* GaTe, sheet, biaxially strained in plane by +1%: r2SCAN+rVV10 calculated direct band gap 1.990 eV
* rhombohedral Be2CsBO3F2 (R32, no. 155): HSE06@PBE calculated direct band gap 7.935 eV [expt.: optical gap 8.23 eV (UV absorption edge)]